{"formula": "cubic MgSrBaTeO6", "sg": "F-43m", "xc": "HSE", "calculated least direct gap [eV]": 4.18, "calculated band gap with spin-orbit coupling [eV]": 4.18, "calculated least direct gap with spin-orbit coupling [eV]": 4.18}
{"formula": "PbCrO3", "sg": "Pm-3m", "xc": "r²SCAN+U", "reflectance (450 nm) [%]": 24, "reflectance (550 nm) [%]": 16, "reflectance (633 nm) [%]": 12, "reflectance (650 nm) [%]": 11}
{"formula": "orthorhombic strontium tantalum oxynitride (SrTaO2N)", "sg": "Pmc21", "xc": "r²SCAN", "nearest neighbours (Ta–N) [Å]": 1.89, "nearest neighbours (Ta–O) [Å]": 2.01, "nearest neighbours (Sr–O) [Å]": 2.63}
{"formula": "triclinic C7H10Al3FNO12P3", "sg": "P-1", "xc": "r²SCAN+rVV10", "volume [Å³/atom]": 10.4, "lab value": "volume 10.44 Å³/atom (150 K, diffraction)"}
{"formula": "C8H12N6O3", "sg": "P-1", "xc": "r²SCAN+rVV10 shifted to the HSE06 gap", "refractive index at long wavelengths": 1.71, "electronic permittivity": 2.93, "refractive index at 589 nm": 1.75, "birefringence at long wavelengths": 0.216, "birefringence at 589 nm": 0.249, "Abbe number": 27}
{"formula": "AmAtF", "sg": "P4/nmm", "xc": "r²SCAN+rVV10", "formation energy [eV/atom]": -2.66}
{"formula": "orthorhombic Ga2Zn3La3", "sg": "Cmcm", "xc": "r²SCAN", "elastic constant (C11) [GPa]": 104, "elastic constant (C12) [GPa]": 43.1, "elastic constant (C13) [GPa]": 32.2, "elastic constant (C22) [GPa]": 89.9, "elastic constant (C23) [GPa]": 23.8, "elastic constant (C33) [GPa]": 97.0}
{"formula": "hexagonal Zn3Au2Sc", "sg": "P6/mmm", "xc": "r²SCAN", "quadrupole coupling size (Zn) [MHz]": 14.9, "highest NQR line (Zn) [MHz]": 4.25}